First-principles data

Q: What does r²SCAN+SOC give for the (010) surface of CuBSSe [Cc] (14.4 Å film)?
A: The calculated band gap is 1.5 eV.

Q: What does HSE06 give for the (10-10) face of ZrCrGe [P-62m] (17.5 Å slab)?
A: The calculated band gap is 0.0 eV.

Q: What does TM give for the (100) face of TiPt5 [Cmmm] (3.9 Å slab)?
A: The calculated band gap is 0.0 eV.

Task: estimate the HSE06 result for Rb2K2HClBr2 [P2/m].
Answer: calculated band gap 4.6 eV

Q: What does HSE06 give for the (11-20) face of LiBa2AgP2 [P-6m2] (11.1 Å slab)?
A: The calculated band gap is 1.2 eV.

Task: estimate the rSCAN result for BaPb3O4 [Pm].
Answer: calculated band gap 2.4 eV

Q: What does HSE06 give for CdO [Fm-3m]?
A: The calculated band gap is 0.9 eV.
Experiment gives it an optical gap of 2.29 eV (polycrystal, direct, Burstein-shifted, electron concentration 0.9 to 1.6e20 cm-3, photocurrent quantum yield spectra).

Q: What does HSE06+D3 give for a 2D form of Ge2PtSe2Te2 [C2/m] (number of layers: 3)?
A: The calculated band gap is 0.8 eV.

Q: What does r2SCAN give for the (001) face of pyroxene-type BiGaO3 (5.0 Å slab)?
A: The calculated band gap is 2.7 eV.

Q: What does PBEsol give for the (11-20) surface of Al2BPAs2 [P3m1] (5.6 Å film)?
A: The calculated band gap is 0.3 eV.

Q: What does HSE06 give for the (010) surface of GaS [Pnnm] (9.3 Å film)?
A: The calculated band gap is 0.0 eV.
Experimentally, bulk GaS (β) has a band gap of 2.5 eV (indirect).

Task: estimate the HISS result for the (100) surface of In2Ga3As2Sb3 [Imm2] (8.6 Å film).
Answer: calculated band gap 1.2 eV

Task: estimate the HSE06 result for RuCoPbO6 [P312].
Answer: calculated band gap 0.0 eV

Q: What does PBEsol give for CoRuAg3Cu3 [P2/m]?
A: The calculated band gap is 0.0 eV.

Q: What does GW (G0W0 from PBE) give for the (001) face of thallium monochloride [Fm-3m] (12.7 Å slab)?
A: The calculated band gap is 4.9 eV.
In the lab, bulk TlCl (Pm-3m) shows a band gap of 3.2 eV (single crystal, luminescence excitation spectra).

Task: estimate the HSE06 result for CaMgC3 [Pmn21].
Answer: calculated band gap 1.9 eV